Compound	Symmetry	Case	Functional	Remark	Result	expt.
YPt2Si2	P4/nmm	neutral Si vacancy (4-fold site), pure-element reservoirs, 30-atom supercell	SevenNet-0 (machine-learned potential)	-	formation energy 1.07 eV	-
(110)-oriented rock-salt HfN surface	Fm-3m	9.6-Å-thick slab	DFT-PBE	-	density of states within about 0.2 eV of the Fermi level 0.437 states/eV per atom	-
GaAlO3	-	(100) surface slab, roughly 12 angstroms thick, using the ordered phase's crystallographic axes	r²SCAN+D3(BJ)	-	ionization energy 7.14 eV	-
(001)-oriented AlCu surface	Pmmn	5.2-Å-thick slab	PBE+D3(BJ)	-	density of states within about 0.2 eV of the Fermi level 0.334 states/eV per atom	-
Nb2W	Fmmm	-	DFT-PBEsol	-	density of states within about 0.2 eV of the Fermi level 0.894 states/eV per atom; mean Fermi velocity 5.742 10⁵ m/s	-
CdZnSe2	R3m	(11-20) surface, 6.2 Å film	DFT (r2SCAN)	-	ionization energy 5.91 eV	-
(100)-oriented TiIrO4 surface	Cmmm	9.5-Å-thick slab	DFT (LDA)	-	mean distance to the nearest neighbour 1.905 Å; distance between the film's outermost nuclei 8.706 Å; shortest distance between two atoms 1.829 Å	-
GaAlIn2O6	R3	-	SevenNet-l3i5 (machine-learned potential)	-	shear modulus (Hill average) 77.75 GPa; Young's modulus (Hill average) 201.1 GPa; elastic constant C11 317.4 GPa; elastic constant C12 143.8 GPa; elastic constant C13 86.23 GPa; elastic constant C33 228.6 GPa	-
CdCl2	R-3m	atomically thin sheet, layer count 2	r²SCAN+D3(BJ)	-	mean electron effective mass 0.42 m_e	-
(10-11)-oriented T2-MgAl2C2 surface	P-3m1	10.5-Å-thick slab	HSE06@PBE	-	ionization energy 4.06 eV	-
WMoSi4	P21/m	neutral W vacancy, 24 atoms/cell	DFT-PBE	-	density of states within about 0.4 eV of the Fermi level 0.112 states/eV per atom	-
Mg	Fm-3m	-	rSCAN	-	density of states within about 0.4 eV of the Fermi level 0.434 states/eV per atom	-
InGaS3	Cc	-	DFT-PBEsol	-	elastic Debye temperature 237.1 K	-
SrPbTi2O6	P4mm	-	DFT-PBEsol	doubtful: the cell is unstable against strain in DFT	elastic constant C11 311.4 GPa; elastic constant C12 99.15 GPa; elastic constant C13 88.28 GPa; elastic constant C33 133.8 GPa; elastic constant C44 -109.7 GPa	-
(11-20)-oriented CdHgSeTe surface	R3m	6.7-Å-thick slab	rev-vdW-DF2	doubtful: it includes the strain energy of another functional's geometry	surface energy 0.30 J/m2	-
CdI2-type SnSe2	-	atomically thin sheet, layer count 4	WC	-	calculated band gap 0.50 eV	bulk SnSe2 (P-3m1): band gap = 1.23 eV (piezoreflectance and absorption)